First-principles data

Lu2Ti2O7 (#12) was studied in HSE, where its atomic volume equals 14.2 A^3/atom. Mg3BeH4F4 (#5) was studied in r²SCAN, where its electron band mass equals 0.95 m_0. VO (#189) was studied in r²SCAN, where its net magnetization equals 0.51 Bohr magnetons per atom. Within r2SCAN+D4, Li2HgBr4 (#121) is found to have a total (electronic + ionic) dielectric constant of 6.5. GaAl6As5Sb2 (R3m) was studied in SCAN+rVV10, where its electron band mass equals 0.10 m_0. Within TM, HfMnFeP2 (#22) is found to have an electronic DOS in a window of about ±0.4 eV centered on the Fermi energy of 0.575 states/eV per atom. Within SevenNet-l3i5 (machine-learned potential), Hf2TaRu (#123) is found to have an atomic volume of 18.8 A^3/atom. MgNi2Al (#123) (+2.25% strain along the [110] axis, no transverse cell relaxation) was studied in r²SCAN, where its mean nearest-neighbour distance equals 2.502 angstrom, its shortest bond length from Mg to its first coordination sphere equals 2.657 angstrom and its longest center-to-vertex distance in the Mg coordination polyhedron equals 3.064 angstrom. Within r2SCAN+D3(BJ), AsP7S12 (#1) is found to have an electron band mass of 1.38 m_0. LaAuZnSb2 (#156) was studied in GGA-PBEsol, where its Hill shear modulus equals 27.17 GPa, its modulus of elasticity (Hill average) equals 70.61 GPa, its elastic stiffness coefficient c11 equals 118.1 GPa, its elastic stiffness coefficient c12 equals 44.46 GPa, its elastic stiffness coefficient c13 equals 37.96 GPa and its elastic stiffness coefficient c33 equals 70.77 GPa. LiMg (#187) was studied in SevenNet-l3i5 (machine-learned potential), where its E_f equals -0.02 eV/atom. KErTe2 (#166) was studied in LDA, where its electronic DOS in a window of about ±0.2 eV centered on the Fermi energy equals 4.399 states/eV per atom, its Fermi velocity averaged over the Fermi surface equals 0.342 10⁵ m/s, its spin polarization around the Fermi energy equals -94.40 % and its largest single-site spin moment (m_max) equals 2.561 μB. Within GAM, YAlSi (#187) (remark: doubtful: it relaxed to a cell whose proportions differ from the given one's by over 8%) is found to have an E_f of -0.38 eV/atom. ZnCdSn2P2As2 (C2) was studied in PET-MAD-S 1.6 (machine-learned potential), where its atomic volume equals 25.4 A^3/atom. HfTi2N (#65) was studied in PET-OMat-S (machine-learned potential) (remark: without LO-TO splitting), where its maximum zone-center phonon frequency (no LO-TO splitting) equals 616 cm^-1. Within r²SCAN, ordered Au2AgZn0.5Cd0.5 (#139) is found to have an electronic DOS in a window of about ±0.4 eV centered on the Fermi energy of 0.272 states/eV per atom and a Γ-point frequency of the computational cell's topmost phonon branch of 157.4 cm^-1. Within HSE06+D3(BJ), ordered GaSn0.25Ge0.75Se (#8) is found to have a computed energy gap of 0.00 eV. Within TASK, GaVO4 (P2/c) is found to have a computed energy gap of 2.07 eV. CuAu-ordered Ga0.5Al0.5N (#115) (at p = 10 GPa) was studied in PBEsol on HSE06 bands with spin–orbit coupling, where its directionally averaged electron mobility at 300 K equals 538.0 cm2/V·s, its basal-plane component of the electron mobility tensor at 300 K equals 510.6 cm2/V·s, its μn (∥ c, T = 300 K) equals 592.8 cm2/V·s, its μp at 300 K (isotropic average) equals 71.57 cm2/V·s, its μh in the basal plane at 300 K equals 75.46 cm2/V·s and its out-of-plane (c-axis) hole mobility at 300 K equals 63.78 cm2/V·s. Measurements on Ga0.5Al0.5N (alloy, P63mc) find an electron mobility of 74 cm²/(V s) (film, 4.4e+18 carriers per cm³, n-type, Si-In co-doped) and an electron mobility of 33.6 cm²/(V s) (film, doped, 1.4e+18 carriers per cm³, 295 K, Hall mobility, van der Pauw Hall effect). Measurements on Ga0.5Al0.5N (alloy, wurtzite, P63mc) find a hole mobility of 2.7 cm²/(V s) (film, 2.2e+17 carriers per cm³, p-type, Mg-doped, on AlN/sapphire template). Within vdW-DF-cx, TiGe3C4 (R3m) is found to have an atomic volume of 12.5 A^3/atom. Within r²SCAN, ordered Hf0.5Ti0.5Ge (#166) is found to have an E_f of -0.61 eV/atom. ordered Zn2Ta0.5Nb0.5N3 (#5) was studied in r²SCAN, where its mh* (harmonic average over directions) equals 0.721 m_0. HfSn2S5Se (#8) (-3% uniaxial deformation along [001]) was studied in r2SCAN+D3(BJ), where its atomic volume equals 23.3 A^3/atom. ordered TaNbGe0.5Si0.5 (#99) was studied in mBEEF, where its E_f equals -0.33 eV/atom. Within LDA, Na4H4TeS3 (Cm) is found to have a computed lowest direct bandgap of 0.699 eV. Within DD-r2SCANH, AlBN2 (#115) is found to have a computed energy gap of 5.18 eV. Zr2PtS6 (#164) was studied in r2SCAN+D3(BJ) (remark: without LO-TO splitting), where its maximum zone-center phonon frequency (no LO-TO splitting) equals 363 cm^-1. Within r²SCAN, VNb5 (#65) (at p = 7.5 GPa) is found to have a lattice parameter along the a axis of 4.579 angstrom, a b-axis lattice constant of 13.52 angstrom, a unit-cell parameter c of 3.219 angstrom, a mass density of 8.588 g cm⁻³, a mean nearest-neighbour distance of 2.726 angstrom and an average of the 8 shortest interatomic distances from the V site of 2.754 angstrom. Within MS-B86bl, HfFeIrZn (#216) is found to have a computed energy gap of 0.00 eV. Within GGA-PBEsol, Sr2CdSi (#38) is found to have a lowest optical phonon frequency at Γ (imaginary shown as negative) of 80.98 cm^-1. Within GGA-PBEsol, HfV3Ru4 (#123) is found to have a net magnetization of 0.23 Bohr magnetons per atom. NbVAu2 (#123) was studied in HSE, where its atomic volume equals 16.3 A^3/atom.